First-principles data

MoRuSi (space group I4mm); TM; calculated Eg 0.00 eV
intermetallic SrAu2Ga (space group C2/m, No. 12), in the SrCu2Ga lattice; HISS; calculated Eg 0.00 eV
delafossite AgAlO2 (space group R-3m, No. 166), at p = 6 GPa; DFT (PBEsol); calculated Eg 1.62 eV; vs measured: AgAlO2 (3-layer polytype, R-3m) at ambient pressure: band gap 3.2 eV (powder, diffuse reflectance)
CaMg2AsP (space group P3m1), 1 + 1 superlattice; hybrid DFT (HSE06); calculated Eg 2.02 eV